Computed values

[SevenNet-0+D3(BJ) (machine-learned potential)] kyanite (Al2SiO5) (space group P-1): volume = 9.3 A^3/atom; vs measured: volume = 9.17 Å³/atom (298 K, diffraction)
[PBEsol] NbTiSi₄ (space group F222, no. 22), under uniaxial strain of -0.8% in the [100] direction: volume = 14.0 A^3/atom
[PBE] Cs2MnFeS4 (space group Imm2), -1% biaxial strain in the (001) plane (remark: not the ground state): volume = 29.3 A^3/atom
[PBE] hexagonal close-packed tantalum: volume = 18.7 A^3/atom; vs measured: Ta (P-421m): volume = 18.41 Å³/atom (diffraction)